DFT results

Formula	Space group	Theory	Remark	Result	observed
ordered Hf0.5Ti0.5SSe	P3m1	PBE+D3(BJ)	-	ρ 5.858 g/cm3; average distance from each atom to its closest neighbor 2.521 Å; lattice parameter along the a axis 3.552 Å; cell length c 11.63 Å; mean distance between the titanium site and the 6 closest atoms 2.507 Å	-
tungsten vanadium nitride WVN2	P4/mmm	DFT-PBEsol	doubtful	ρ 11.72 g/cm3; average distance from each atom to its closest neighbor 2.090 Å; lattice parameter along the a axis 2.985 Å; cell length c 4.181 Å; mean distance between the tungsten site and the 6 closest atoms 2.104 Å	-
PtS4Se2Ti2	P-3m1	rev-vdW-DF2	-	ρ 5.347 g/cm3; average distance from each atom to its closest neighbor 2.444 Å; lattice parameter along the a axis 3.494 Å; cell length c 16.95 Å; mean distance between the titanium site and the 6 closest atoms 2.500 Å	-
GeO8Zr3	P4/mmm	DFT (r2SCAN)	-	ρ 6.213 g/cm3; average distance from each atom to its closest neighbor 2.165 Å; lattice parameter along the a axis 3.550 Å; cell length c 10.06 Å; mean distance between the germanium site and the 8 closest atoms 2.135 Å	-
potassium cadmium arsenide K4CdAs2	R-3m	DFT-PBEsol	-	ρ 2.644 g/cm3; average distance from each atom to its closest neighbor 2.978 Å; lattice parameter along the a axis 5.740 Å; cell length c 27.65 Å; mean distance between the cadmium site and the 2 closest atoms 2.480 Å	a = 5.797, c = 27.724 Å (diffraction structure determination)
thallium rubidium bismuth iodide Tl2RbBiI6	Fm-3m	DFT-PBEsol	-	ρ 4.790 g/cm3; average distance from each atom to its closest neighbor 3.339 Å; lattice parameter along the a axis 12.66 Å; mean distance between the thallium site and the 12 closest atoms 4.480 Å	-
Ti-Nb-Rh compound TiNbRh4	F-43m	DFT-PBEsol	-	ρ 10.13 g/cm3; average distance from each atom to its closest neighbor 2.661 Å; lattice parameter along the a axis 7.127 Å; mean distance between the rhodium site and the 6 closest atoms 2.520 Å	-
BiO4P	I4_1/amd	DFT-PBE	-	ρ 6.208 g/cm3; average distance from each atom to its closest neighbor 1.712 Å; lattice parameter along the a axis 7.224 Å; cell length c 6.231 Å; mean distance between the bismuth site and the 8 closest atoms 2.464 Å	BiO4P (P21/m): density = 6.323 g/cm³
Mn-Fe-Co compound Mn2Fe5Co	Amm2	DFT-PBEsol	-	ρ 8.616 g/cm3; average distance from each atom to its closest neighbor 2.400 Å; lattice parameter along the a axis 3.924 Å; unit-cell parameter b 5.603 Å; cell length c 7.855 Å; mean distance between the cobalt site and the 14 closest atoms 2.575 Å	-
OSW	P-6m2	rev-vdW-DF2	-	ρ 8.777 g/cm3; average distance from each atom to its closest neighbor 2.241 Å; lattice parameter along the a axis 2.981 Å; cell length c 11.40 Å; mean distance between the sulfur site and the 3 closest atoms 2.383 Å	-
SSeTa	P-6m2	PBE+D3(BJ)	-	ρ 8.026 g/cm3; average distance from each atom to its closest neighbor 2.532 Å; lattice parameter along the a axis 3.360 Å; cell length c 12.36 Å; mean distance between the tantalum site and the 6 closest atoms 2.532 Å	-
AuInTe2	R-3m	DFT-PBEsol	-	ρ 9.115 g/cm3; average distance from each atom to its closest neighbor 2.916 Å; lattice parameter along the a axis 4.184 Å; cell length c 20.44 Å; mean distance between the gold site and the 6 closest atoms 2.874 Å	-